Computed values

DFT (PBEsol) gives ordered KTa₀.₅Nb₀.₅O₃ [No. 123] (under +4.5% shear between [110] and [001]) a calculated VBM–CBM gap of 1.54 eV. Experiment gives unstrained KTa0.5Nb0.5O3 (alloy) a band gap of 3.6 eV. PET-OMat-S (machine-learned potential) gives GdTaP₂Cl₂ [No. 166] (remark: without LO-TO splitting) a highest phonon wavenumber at q = 0 (without LO–TO splitting) of 361 cm-1. DFT (PBE) predicts that ordered AlTa₀.₅Nb₀.₅O₄ [No. 8] ((001) biaxial strain, ε = -0.75%) has an electron effective mass m* of 1.51 m0. SevenNet-l3i5 (machine-learned potential) predicts that ordered Sn₀.₂₅Si₀.₂₅Ge₀.₅ [No. 160] has a volume of 25.3 Å^3/atom. HSE06@PBE predicts that Ge₂Bi₂Te₅ [No. 8] (uniaxial strain ε = -2% along [010]) has a calculated minimum direct band gap of 0.653 eV. optB88-vdW predicts that MgZnO2 [P3m1] has a volume of 12.2 Å^3/atom. HSE03 predicts that Bi₂RuFeO₆ [No. 146] (remark: doubtful: the run may have ended in a false, metastable or unconverged electronic or spin state) has a calculated VBM–CBM gap of 0.00 eV. DFT (PBE) gives Mn₃Sn [No. 194] a DOS near E_F (about ±0.2 eV) of 0.861 states/eV per atom, a spin polarization near E_F of -1.32 % and a largest atomic spin magnetic moment of 1.745 Bohr magnetons. In experiments on it, the ordered moment is 3 μB (hexagonal, AB-stacked breathing kagome, for Mn, neutron diffraction). MACE-MPA-0 (machine-learned potential) predicts that LiLa2RuO6 [P21/c] (-1.5% uniaxial strain along [010]) (remark: not the ground state) has a strain-induced change in total energy of 0.560 meV/atom and a longitudinal stress in uniaxial tension (+) or compression (−) of -0.981 GPa. DFT (r2SCAN) gives GaB3Sb4 [Amm2] a bulk modulus B_0 of 84 GPa. PW91 gives Pb₂Mg₃As₂O₂ [No. 139] a calculated VBM–CBM gap of 0.00 eV. PBE+U predicts that Co₂ReCrO₆ [No. 146] has a largest atomic spin magnetic moment of 3.080 Bohr magnetons. CHGNet 0.3.0 (machine-learned potential) predicts that PtNiSi₂ [No. 26] ((010) biaxial strain, ε = +2.4%) has a strain-induced change in total energy of 5.733 meV/atom and a mean in-plane stress σ_∥ (positive = tensile) of 2.714 GPa. MACE-MPA-0 (machine-learned potential) predicts that CeRhAg₂In₃ [No. 115] has a formation energy per atom of -0.22 eV/atom. DFT (PBE) gives IrWO₅ [No. 38] a DOS near E_F (about ±0.2 eV) of 0.243 states/eV per atom. DFT (r2SCAN) predicts that ordered Sn₀.₅Si₀.₅Pb₄ [No. 8] has a DOS near E_F (about ±0.2 eV) of 0.213 states/eV per atom. DFT (r2SCAN) predicts that ordered Ir₂Ge₀.₅Si₀.₅ [No. 187] (remark: doubtful: it includes the strain energy of another functional's geometry) has a formation energy per atom of -0.13 eV/atom. DFT (PBEsol) predicts that FePtPdNi [Pmmm] (+3% biaxial strain in the (001) plane) has a DOS near E_F (about ±0.2 eV) of 0.866 states/eV per atom, a Fermi velocity averaged over the Fermi surface of 2.902 10⁵ m/s, a spin polarization near E_F of -54.65 % and a largest atomic spin magnetic moment of 3.253 Bohr magnetons. DFT (PBEsol) predicts that ordered InGa₀.₅Al₀.₅O₃ [No. 146] (-2.25% strain along the [11̄00] axis, no transverse cell relaxation) (remark: doubtful) has a directionally averaged hole effective mass (harmonic mean) of 1.586 m0. HSE06@PBE gives Sr₂ZrSnO₆ [No. 38] a calculated VBM–CBM gap of 5.45 eV. DFT (PBEsol) gives cubic CsPbBr3 [Pm-3m] (+5.4% shear strain between [110] and [001]) a strain-induced change in total energy of 1.500 meV/atom and a shear stress of 0.222 GPa. DFT (PBEsol) gives ordered Hf₀.₆Zr₀.₄N [No. 71] (uniaxial strain ε = -1.5% along [010]) a lattice parameter along the a axis of 3.201 Å, a lattice parameter b of 4.449 Å, a c lattice constant of 16.04 Å, a crystallographic density D_x of 11.45 g/cm³, an average nearest-neighbour interatomic distance of 2.225 Å and a minimum first-shell distance around Hf of 2.224 Å. SCAN gives ordered Ge₀.₂₅Si₀.₇₅ [No. 160] a calculated minimum direct band gap of 1.359 eV. r2SCAN+rVV10 gives ordered Ga₀.₅Al₀.₅As₀.₅Sb₀.₅ [No. 160] a wavenumber of the lowest-lying optical phonon at the Brillouin zone centre (negative if imaginary) of 58.60 cm-1.